## InGaSSe (R3m), sheet, 3 layers
PBE+D3(BJ) results
computed bandgap energy: 0.78 eV

## monoclinic Mg2CdZnS2O2 (Pm)
HSE03 results
computed bandgap energy: 2.33 eV

## tetragonal Al2AsN (P-4m2)
DFT (PBE) results
computed bandgap energy: 0.00 eV

## monoclinic ZrO2(001) (P21/c), 10.4 Å thick
HSE06@PBE results
computed bandgap energy: 5.47 eV
expt.: bulk ZrO2 (P21/c): band gap = 5.5 eV

## Bi2S3 (R-3m), sheet, 3 layers
r2SCAN+rVV10 results
computed bandgap energy: 1.04 eV
expt.: bulk Bi2S3 (Pnma): band gap = 1.3 eV (direct)

## alpha-Sn
r2SCAN+rVV10 results
computed bandgap energy: 0.00 eV
expt.: band gap = 0.0 eV (α (gray tin), zero-gap)

## tetragonal Hf5CN4 (I4/m)
vdW-DF-cx results
computed bandgap energy: 0.00 eV

## tetragonal La2Y2ScAl3O12 (P-4)
DFT (PBE) results
computed bandgap energy: 3.49 eV

## antifluorite Mg2Sn (Fm-3m), (111) surface, 11.7 Å film
DFT (PBE) results
computed bandgap energy: 0.19 eV
expt.: bulk Mg2Sn (Fm-3m): band gap = 0.33 eV (0 K, indirect)

## tetragonal MgPbO2(100) (P4/nmm), 8.0 Å thick
HSE06@PBE results
computed bandgap energy: 2.81 eV

## rock-salt HfC(001) (Fm-3m), 20.7 Å thick
DFT (PBEsol) results
computed bandgap energy: 0.00 eV

## tetragonal InGa2P3(100) (I-4m2), 3.9 Å thick
DFT (PBEsol) results
computed bandgap energy: 1.54 eV

## orthorhombic TaWSi4(010) (Cmmm), 8.0 Å thick
DFT (PBEsol) results
computed bandgap energy: 0.00 eV

## monoclinic MgCd2C3N6(010) (C2/m), 5.2 Å thick
HSE06@PBE results
computed bandgap energy: 3.42 eV

## rutile MgF2(001), 9.3 Å thick
PBE0@PBE results
computed bandgap energy: 9.01 eV
expt.: bulk MgF2 (P42/mnm): band gap = 12.2 eV

## monoclinic In2Al2S5O(100) (C2), 18.1 Å thick
HSE06@PBE results
computed bandgap energy: 1.83 eV

## NaAlGe (P4/nmm), (100) surface, 10.5 Å film
MS2 results
computed bandgap energy: 0.00 eV

## orthorhombic HfO2 (Pbca)
PBE0@PBE results
computed bandgap energy: 6.57 eV
expt.: HfO2 (phase not stated): band gap = 5.8 eV (approximate value)

## ZnSe(110), 12.0 Å thick
DFT (PBE) results
computed bandgap energy: 1.65 eV
expt.: bulk ZnSe (F-43m): band gap = 2.69 eV (bulk, UV-Vis absorption)

## CdHg2Te3 (Imm2)
r2SCAN meta-GGA results
remark: doubtful: so small a gap may close between the k-points
computed bandgap energy: 0.08 eV

## lautite (CuAsS), (100) facet, 22.3 Å thick
r2SCAN meta-GGA results
remark: doubtful: so small a gap may close between the k-points
computed bandgap energy: 0.08 eV

## monoclinic ZrTi2N3(100) (C2/m), 6.5 Å thick
DFT-LDA results
computed bandgap energy: 0.00 eV

## Hf3ZrN4 (C2/m), (010) surface, 6.4 Å film
DFT (PBEsol) results
computed bandgap energy: 0.00 eV

## cubic LaY3Al4O12 (Im-3m)
HSE06 hybrid DFT results
computed bandgap energy: 4.53 eV

## rhombohedral Sn2SO3 (R-3m)
DFT-LDA results
computed bandgap energy: 1.74 eV

## rhombohedral CdZnSe2(11-20) (R3m), 8.3 Å thick
HSE06@PBE results
computed bandgap energy: 2.47 eV
expt.: bulk CdZnSe2 (alloy, F-43m): band gap = 2.1 eV (experimental value quoted from Adachi's 2009 compilation)

## Y2CSe, (11-20) slab, ≈7-Å-thick layer with the outermost Se substituted by Te, indices in the ordered crystal's lattice basis
DFT (PBE) results
computed bandgap energy: 0.70 eV

## monoclinic InAlB4N6 (Cm)
DFT (PBE) results
computed bandgap energy: 3.06 eV

## face-centered cubic Cs
PBE+D3(BJ) results
computed bandgap energy: 0.00 eV
expt.: Cs (bcc, Im-3m): band gap = 0 eV (a metal, no gap)

## Ga2Al3As3Sb2 (Cm)
HSE06@PBE results
computed bandgap energy: 0.98 eV

## SnGe2 (C2/m), (001) surface, 5.4 Å film, hydrogen-capped
DFT-LDA results
computed bandgap energy: 1.21 eV

## hexagonal NaBaP(10-10) (P-62m), 13.6 Å thick
B3LYP results
computed bandgap energy: 1.45 eV